According to HSE06@PBE, a (010) slab of orthorhombic ZnGeN2 (t_film = 9.7 Å) has a calculated min. direct gap of 2.840 eV. Experiment gives ZnGeN2 (Pna21) a band gap of 3.4 eV (vapor-liquid-solid grown, photoluminescence).

At the PET-OMAD-S (machine-learned potential) level, a neutral B interstitial in HfTi2N3 (space group P-3m1) (24-atom cell, from the pure elements) shows a formation energy of 4.93 eV.

At the DFT-PBE level, a neutral native tellurium interstitial (Te_{i}) in α-GeTe (space group R3m, #160) (32-atom supercell, Ge-rich conditions) (remark: doubtful: it includes the strain energy of another functional's geometry) shows a formation energy of 3.77 eV.

According to DFT-PBE, defect chalcopyrite ZnGa2Te4 (space group I-4, #82) has a V/N of 31.6 Å3/atom.

At the DFT-PBEsol level, Ga substituting for In (site 2 of 5) in In5PAs4 (space group Cm) (1 in 15) shows a unit cell dimension a of 7.372 Å, a lattice parameter b of 4.258 Å, a lattice constant c of 17.57 Å, a mean dopant–neighbour distance over the 4 closest atoms of 2.481 Å and a relative change in volume per atom of -1.401 %.

According to BLYP, the (101) surface of Zr2Fe (space group I4/mcm) (10.4 Å film) has a near-Fermi-level density of states (DOS, window half-width ≈ 0.2 eV) of 1.242 states/eV per atom.

At the DFT-r2SCAN level, a (110) slab of Ge1 Ni1 Pd1 Si1 (space group Pmm2, #25) (t_film = 9.4 Å) (remark: doubtful: it includes the strain energy of another functional's geometry) shows an E_surf of 0.75 J/m^2.

According to DFT-HSE06, ordered Ge0.5Si0.5O2 (space group I-4, #82) has a calculated largest gap near E_F of 6.336 eV and a calculated highest occupied to lowest unoccupied eigenvalue gap of 6.336 eV.

At the BLYP level, SrCa3Hg2Sn2 (space group P-4m2) shows a G_Hill of 23.48 GPa, a Young's modulus (Voigt–Reuss–Hill average) of 56.86 GPa, a highest zone-center phonon frequency of the computed cell of 167.9 1/cm, a formation energy referenced to the Fm-3m phases of Sr2HgSn and Ca2HgSn of 8.132 meV per atom, a Poisson's ratio (Voigt–Reuss–Hill average) of 0.211 and a longitudinal acoustic velocity (polycrystalline average) of 3.364 km/s.

According to DFT-PBE, a (100) slab of Ge1 Pd1 Pt1 Si1 (space group Pmn21, #31) (t_film = 3.6 Å) has a WF of 4.74 eV.

At the PBE+U level, the (100) surface of CdMnTe2 (space group Pmn21) (4.6 Å film) (remark: not the ground state; doubtful: it includes the strain energy of another functional's geometry) shows an E_surf of 0.21 J/m^2.

At the HSE06@PBE level, 3R-WS2 (space group R3m, #160) shows a calculated min. direct gap of 2.459 eV. In the lab, WS2 (R3m) shows a smallest direct gap of 2.06 eV (3R, 77 K, A exciton transition energy, exciton binding not added).

According to DFT (LDA), B1 NaF has a V/N of 11.4 Å3/atom. In the lab, it shows a volume of 12.49 Å³/atom (341 K, diffraction).

According to DFT-PBE, a (11-20) slab of Hf1 N2 V1 (space group P-6m2, #187) (t_film = 8.9 Å) has a WF of 3.83 eV.

According to PBEsol0, C1 N7 Si6 (space group P1, #1) (middle pair) (remark: doubtful) has a total magnetic moment per cell of 2 μ_B.

According to DFT-PBEsol, Si6C5Ge (space group R3) has a unit cell dimension a of 5.561 Å and a lattice constant c of 15.85 Å.

At the DFT-PBEsol level, a (11-20) slab of C1 Si3 (space group P3m1, #156) (t_film = 6.7 Å) shows a ⟨d_NN⟩ of 1.976 Å, a film thickness measured between the outermost atomic centers of 6.500 Å and a separation of the closest pair of atoms of 1.821 Å.

According to PET-MAD-S 1.6+D3(BJ) (machine-learned potential), a neutral oxygen vacancy (V_{O}) in rutile SnO2 (24-atom supercell, Sn-rich conditions) has a formation energy of 2.42 eV.

At the DFT-PBEsol level, N substituting for S in Ag2S (space group Cmcm) (under -2.4% of biaxial strain in the (001) plane, 1 in 8) shows a unit cell dimension a of 4.540 Å, a lattice parameter b of 6.779 Å, a lattice constant c of 7.379 Å, a mean dopant–neighbour distance over the 5 closest atoms of 2.130 Å and a relative change in volume per atom of -1.618 %.

At the DFT-PBE level, the (110) surface of InZrCN (space group P4/mmm) (7.0 Å film) shows a WF of 3.66 eV.

At the DFT-PBEsol level, ordered Cd0.25Mg0.75Se0.25Te0.25S0.5 (space group Pmm2, #25) shows a formation energy from the elements of -1.01 eV/atom.

At the r2SCAN+rVV10 level, Mo1 Nb1 S2 Se2 (space group P-6m2, #187) (remark: doubtful) shows a near-Fermi-level density of states (DOS, window half-width ≈ 0.4 eV) of 0.408 states/eV per atom.

At the SevenNet-l3i5 (machine-learned potential) level, zircon-type ScPO4 (space group I41/amd, #141) shows a formation energy from the elements of -2.90 eV/atom.

At the DFT-PBEsol level, a (11-20) slab of C1 Ge1 Si1 Sn1 (space group R3m, #160) (t_film = 3.8 Å) shows an ionisation energy of 4.92 eV.

At the DFT-PBEsol level, a neutral P interstitial in cristobalite-type BPO4 (space group I-4) (30-atom cell) shows a total magnetic moment per cell of 1 μ_B and a highest spin moment of any atom of 0.355 μ_B.

At the DFT-r2SCAN level, a (001) slab of Co1 Ni4 (space group C2/m, #12) (t_film = 10.5 Å) shows a net magnetization of 0.95 μ_B/atom.

According to DFT-PBEsol, Sb substituting for Mg (site 1 of 3) in Mg3PAs (space group Pm) (1 in 18) has a unit cell dimension a of 4.295 Å, a lattice parameter b of 4.369 Å, a lattice constant c of 6.192 Å, a mean dopant–neighbour distance over the 4 closest atoms of 2.779 Å and a relative change in volume per atom of 2.180 %.

According to DFT-PBE, As5 Fe3 Ni1 Sb3 (space group Pm, #6) has a net magnetization of 0.08 μ_B/atom.

According to DFT-PBEsol, a (11-20) surface slab of As1 Ga2 N1 (approximately 7 Å thick, indexed in the ordered unit cell, with Sb on the outermost As sites) has an E_vac − E_CBM of 4.18 eV.

At the DFT-PBEsol level, a (100) slab of Fe6 Mn1 (space group C2/m, #12) (t_film = 4.4 Å) shows a net magnetization of 2.38 μ_B/atom.

According to DFT-PBE, ordered Ga0.5Al0.5 (space group Pm, #6) has a near-Fermi-level density of states (DOS, window half-width ≈ 0.4 eV) of 0.374 states/eV per atom.

According to DFT (LDA), silicon substituting for arsenic (Si_{As}) (next to 6 Hf and 3 Ru) in ordered HfRuAs0.5P0.5 (space group P-6, #174) (1 of 6 replaced) has a ΔE_sub of -0.22 eV.